compound; space group; theory; volume per atom [Å^3/atom]; measured
Zn2P2S6; C2/m; optB86b-vdW; 20; -
Tl2Ba2CaCu2O8; I4/mmm; vdW-DF-cx; 15; volume = 14.52 Å³/atom (diffraction)
RbInS2; C2/c, No. 15; rVV10; 30; volume = 29.33 Å³/atom (diffraction)
lithium zinc nitride (LiZnN); F-43m, No. 216; vdW-DF2; 11; volume = 9.67 Å³/atom (diffraction)
ytterbium hexaboride (YbB6); Pm-3m, No. 221; HSE06+D3; 10; -
KEuGeS4; P2_1, No. 4; r2SCAN+rVV10; 26; volume = 25.33 Å³/atom (167 K, diffraction)
BaLa2In2S7; Pbam, No. 55; RPBE; 26; -
CsCl-type ScAg; -; DFT-LDA; 19; volume = 19.86 Å³/atom (diffraction)
B2 caesium chloride; -; SCAN; 35; volume = 34.84 Å³/atom (diffraction)
BeAl6O10; P21/c; optB88-vdW; 9; -
Cr3Si; Pm-3n; HSEsol; 14; volume = 11.81 Å³/atom (diffraction)
Sc5Sn3; P6_3/mcm, No. 193; DFT (PBEsol); 23; volume = 22.85 Å³/atom (diffraction)
potassium tetrasilicate (K2Si4O9); P6_3/m, No. 176; PBE+D3; 12; volume = 12.00 Å³/atom (diffraction)
La3CuO2S3; Pnma, No. 62; r2SCAN+D4; 19; volume = 19.20 Å³/atom (diffraction)
fluorite-type cobalt disilicide; Fm-3m, No. 225; B3LYP; 13; volume = 12.87 Å³/atom (diffraction)
Fe7C3; Pnma, No. 62; PBEsol, at 300 K with vibrations, on the crystal relaxed again in that; 9; volume = 9.31 Å³/atom (diffraction)
NaCeP2Se6; P21/c; r2SCAN+D3; 25; volume = 25.52 Å³/atom (293 K, diffraction)
Zn2In2S5; R3m, No. 160; r2SCAN meta-GGA; 22; volume = 22.00 Å³/atom (diffraction)
rock-salt caesium hydride; -; optB86b-vdW; 31; volume = 32.40 Å³/atom (diffraction)
orthoferrite YbFeO3; Pnma; revPBE+D3; 11; volume = 11.01 Å³/atom (diffraction)
caesium tetrachlorocuprate (Cs2CuCl4); Pnma, No. 62; DFT-LDA; 29; volume = 32.88 Å³/atom (diffraction)
half-Heusler ZrCoSb; -; B3LYP; 19; -
tungsten tetraboride (WB4); P6_3/mmc, No. 194; BLYP; 9; -
Pb3BiV3O12; Cc, No. 9; HSE06+D3; 16; -